Calculated properties

Formula	Symmetry	Method	Remark	Result	experimental value
BaLaZn4	P6/mmm, #191	r2SCAN	-	electron occupation of the 3d subshell per zinc atom 10; occupied Zn 3d band center relative to the Fermi level -7.21 eV	-
C11H16Cl3N3OV	P21, #4	r²SCAN+rVV10	-	magnetization 0.032 T	-
Ni6CuAl	P4/mmm, #123	r2SCAN	-	atomic volume 10.8 Å^3/atom	-
V4ZnGaC2	P-6m2, #187	r2SCAN	-	optical dielectric constant (real part, 633 nm) 5.3; imaginary dielectric function ε2(633 nm) 20	-
Ba2RhSn6	P-3m1, #164	r2SCAN	-	bare Drude plasma energy 3.20 eV; lowest bare plasma energy over all polarisations 3.13 eV; energy of the lowest-lying plasmon 12.09 eV; −ε′/ε″ (633 nm) 0.08; solar-weighted absorptance of an optically thick sample 40 %; daylight transmission at 10 nm thickness 24 %	-
HfTiNi4Al2	P-6m2, #187	r2SCAN	-	volume-specific absorption cross-section σ_abs/V of a small sphere in H₂O (400–700 nm) 12 μm²/μm³; volume-specific absorption cross-section σ_abs/V of a small sphere in H₂O (700–1350 nm) 6.4 μm²/μm³	-
orthorhombic BaI2	Pnma, #62	r²SCAN+rVV10 shifted to the HSE06 gap	-	refractive index at 589 nm for light polarized along a 2.10; index of refraction along b at a wavelength of 589 nm 2.11; refractive index nc at 589 nm 2.12	-
TiFe2Ir	F-43m, #216	r2SCAN	-	electronic DOS at the Fermi energy 0.34 per eV per atom	-
MgNi7P2	I4/mmm, #139	r2SCAN	-	formation energy per atom -0.38 eV/atom	-
12H-Na2Ba6Ru2V2O17	-	r2SCAN	-	mean Ru spin magnetic moment including the spin polarization it induces 2.81 Bohr magnetons	-
HgZnSe2	R3m	r²SCAN+rVV10	-	atomic volume 25.5 Å^3/atom	-
gamma-InSe	R3m, #160	GW (G0W0 from r²SCAN)	-	calculated Eg 1.44 eV	band gap 1.32 eV (rhombohedral, indirect)
CaLaAgGa	F-43m, #216	r2SCAN	metallic, and in good metals electrons carry most of the heat	κe (Wiedemann–Franz, 300 K) 18 W m⁻¹ K⁻¹; Pugh ratio (K/G) 2.33; longitudinal elastic wave velocity (vl) 3.75 km/s; speed of sound (transverse waves) 1.96 km/s; vm 2.19 km/s; TD 220 K; κL,min 0.48 W m⁻¹ K⁻¹	-
(NH4)2PtBr6	Fm-3m	r²SCAN+rVV10	-	DOS effective mass md* of the conduction band 0.91 m0; 300 K effective density of conduction-band states NC 2.2e+19 cm⁻³; CB1–CB2 separation 1.17 eV; hole effective mass mp* 1.4 m0; hole density-of-states effective mass 5.9 m0; effective valence band density of states (300 K) 3.6e+20 cm⁻³	-
SrMg3Ga2	Immm, #71	r2SCAN	-	mean atoms-in-molecules (AIM) basin volume for Sr 20.6 Å³; mean atoms-in-molecules (AIM) basin volume for Mg 10.5 Å³; mean atoms-in-molecules (AIM) basin volume for Ga 46.3 Å³	-
LaBi2O4Se	P4/mmm, #123	r2SCAN	-	EFG tensor eigenvalue Vzz for La -13.9 ×10²¹ V/m²; asymmetry parameter of the electric field gradient at La 0.00; modulus of the lanthanum nuclear quadrupole coupling e²Qq/h 69.1 MHz; position of the highest-frequency peak in the lanthanum NQR spectrum 14.8 MHz; EFG tensor eigenvalue Vzz for Bi -18.8 ×10²¹ V/m²; asymmetry parameter of the electric field gradient at Bi 0.00	-
VNCl4	P-1	r²SCAN+U+rVV10 shifted to the HSE06 gap	-	refractive index at 589 nm for light polarized at 33° to a 2.07; refractive index at 589 nm at 47° to the c axis 2.17; refractive index at 589 nm at 52° to the c axis 2.63	-
LaIrPdSn2	P4/nmm	r2SCAN	-	volume-specific absorption cross-section σ_abs/V of a small sphere in H₂O (400–700 nm) 23 μm²/μm³; volume-specific absorption cross-section σ_abs/V of a small sphere in H₂O (700–1350 nm) 7.0 μm²/μm³	-
CaY3As4	P2/c, #13	r²SCAN+rVV10	-	mean atoms-in-molecules (AIM) basin volume for Ca 13.7 Å³; mean atoms-in-molecules (AIM) basin volume for Y 15.6 Å³; mean atoms-in-molecules (AIM) basin volume for As 34.6 Å³	-
NpBr3	P63/m, #176	r²SCAN+rVV10	-	effective electron mass in the c direction 45 m0	-
C14H22CoN4O12	P-1, #2	r²SCAN+rVV10	-	calculated Eg 2.05 eV	-
cryolite-type Na3TiF6	-	HSE06	-	calculated direct gap Eg^dir 3.36 eV	-
HfTeSe	C2/m, #12	r²SCAN+rVV10	-	EFG tensor eigenvalue Vzz for Hf -6.75 ×10²¹ V/m²; asymmetry parameter of the electric field gradient at Hf 0.17; modulus of the hafnium nuclear quadrupole coupling e²Qq/h 550 MHz; position of the highest-frequency peak in the hafnium NQR spectrum 118 MHz; EFG tensor eigenvalue Vzz for Te -3.92 ×10²¹ V/m²; asymmetry parameter of the electric field gradient at Te 0.57	-
Zn2(PO4)(OH)	Pnnm, #58	r²SCAN shifted to the HSE06 gap	-	RI (long-wavelength limit) 1.65; high-frequency dielectric constant ε∞ 2.72; refractive index at 589 nm 1.66; birefringence in the long-wavelength limit 0.014; birefringence at 589 nm 0.015; Vd 68	Zn2(PO4)(OH) (P-1): refractive index 1.713 (at 589 nm, greatest principal value)